{"formula": "rhombohedral Sb", "case": "(0001) surface, 11.1 Å thick film", "xc": "PBE", "remark": "doubtful", "DOS within ~0.2 eV of E_F [states/eV per atom]": 0.063}
{"formula": "hexagonal Ce2NiSi3", "sg": "No. 187", "case": "(11-20) surface, 8.1 Å thick film", "xc": "PBEsol", "work function φ [eV]": 3.8}
{"formula": "CoFe", "case": "slab cut parallel to the (110) plane, around 10 angstroms thick, outermost cobalt swapped out for ruthenium", "xc": "r²SCAN", "work function φ [eV]": 5.1}
{"formula": "HfNbCN", "sg": "P4/mmm", "case": "(110) surface, 11.2 Å film", "xc": "PBE", "work function φ [eV]": 3.2}
{"formula": "PtSSe", "sg": "P21/m", "case": "sheet, 1 layer", "xc": "PBE", "remark": "doubtful: it includes the strain energy of another functional's geometry", "E_f [eV per atom]": -0.4}
{"formula": "wurtzite GaN", "sg": "P63mc", "case": "(10-10) surface, 11.2 Å film", "xc": "PET-OMAD-S (machine-learned potential)", "specific surface energy [J m-2]": 1.7}
{"formula": "B1 LaSb", "case": "(001) surface, 16.4 Å thick film", "xc": "r²SCAN+D4", "calculated band gap [eV]": 0.0, "expt.": "bulk LaSb (NaCl type, Fm-3m): band gap 0 eV (a metal, no gap)"}
{"formula": "tetragonal Ga4Na", "sg": "No. 139", "case": "neutral B in an interstitial position (B_i), periodic cell with 25 atoms", "xc": "PBEsol", "DOS within ~0.4 eV of E_F [states/eV per atom]": 0.278}
{"formula": "rhombohedral Cd2MgTe5Zn2", "sg": "No. 160", "case": "(11-20) surface, 6.7 Å thick film", "xc": "LDA", "conduction band minimum below the vacuum level [eV]": 3.6}
{"formula": "trigonal Pt2SSe2Te", "sg": "No. 156", "xc": "r²SCAN+rVV10", "DOS within ~0.4 eV of E_F [states/eV per atom]": 0.218}
{"formula": "Li2Sr6SbAsO12", "sg": "R-3", "xc": "PBEsol", "mean atomic volume [Å³/atom]": 13}
{"formula": "hexagonal S2W", "sg": "No. 194", "case": "2D sheet, 1 ML", "xc": "optB88-vdW", "ionisation energy [eV]": 6.0, "expt.": "S2W (R3m): ionisation energy 5.74 eV (film, 1 layer)"}
{"formula": "hexagonal N2ScTa", "sg": "No. 194", "case": "P-on-N substitution (PN), 1/16 substitution", "xc": "PBEsol", "DOS within ~0.4 eV of E_F [states/eV per atom]": 0.058}
{"formula": "HfZrSe2Te2", "sg": "P3m1", "case": "neutral Zr-on-Hf antisite, 24-atom cell, from the pure elements", "xc": "PET-OMat-S (machine-learned potential)", "remark": "doubtful: it includes the strain energy of another functional's geometry", "E_form [eV]": -0.1}
{"formula": "trigonal Al6As2P3Sb", "sg": "No. 156", "case": "Si-on-As substitution (SiAs) (site 2 of 2), doped with 25% silicon", "xc": "MS2", "calculated energy separation between the highest filled and lowest empty states [eV]": 0.000}
{"formula": "Cu2ZnSnS4", "sg": "I-4", "case": "In substituting for Zn, 1 in 4", "xc": "PBEsol", "ΔE_sub [eV]": 1.0}
{"formula": "orthorhombic NbO5V", "sg": "No. 31", "case": "(100) surface, 5.6 Å thick film", "xc": "SevenNet-l3i5 (machine-learned potential)", "specific surface energy [J m-2]": 0.4}
{"formula": "monoclinic BiSSbSeTe", "sg": "No. 10", "xc": "PET-MAD-S 1.6+D3(BJ) (machine-learned potential)", "VRH shear modulus G [GPa]": 18.16, "E_Hill [GPa]": 46.31, "highest Γ-point phonon frequency of the simulation cell [cm⁻¹]": 239.9, "alloy formation enthalpy from the P2/m parent compounds BiSbSe2Te and BiSbS2Te [meV/atom]": -1.099, "Poisson's ratio ν_H in the Hill approximation": 0.276}
{"formula": "tetragonal AuMn2Ni", "sg": "No. 123", "xc": "PBEsol", "DOS within ~0.2 eV of E_F [states/eV per atom]": 0.708, "Fermi-surface average of v_F [10⁵ m/s]": 4.351, "spin polarization around the Fermi energy [%]": -50.10, "largest on-site spin moment [μ_B]": 3.592}
{"formula": "monoclinic BiSbSeTe2", "sg": "No. 12", "xc": "PBE+D3", "mean atomic volume [Å³/atom]": 32}
{"formula": "delta-MoN", "sg": "No. 186", "case": "O-on-N substitution (ON) (site 2 of 2), 1/16 substitution", "xc": "PBEsol", "DOS within ~0.4 eV of E_F [states/eV per atom]": 0.383}
{"formula": "hexagonal As2AuBa2Pt", "sg": "No. 187", "case": "(11-20) surface, 6.7 Å thick film", "xc": "PBE", "mean nearest-neighbour (NN) spacing [Å]": 2.760, "film thickness measured between the outermost atomic centers [Å]": 4.878, "min. internuclear distance [Å]": 2.444}
{"formula": "tetragonal InO8Si2Ta", "sg": "No. 119", "case": "neutral missing Si atom (VSi) (site 2 of 2), periodic cell with 36 atoms", "xc": "PBE", "average outward movement of the atoms coordinating the defect site [Å]": 0.083, "maximum host-atom displacement [Å]": 0.189}
{"formula": "orthorhombic GeMgO6Sn4", "sg": "No. 25", "case": "F-on-O substitution (FO) (next to 2 Mg), 1/12 substitution", "xc": "optB88-vdW", "remark": "doubtful: it includes the strain energy of another functional's geometry", "ΔE_sub [eV]": -0.7}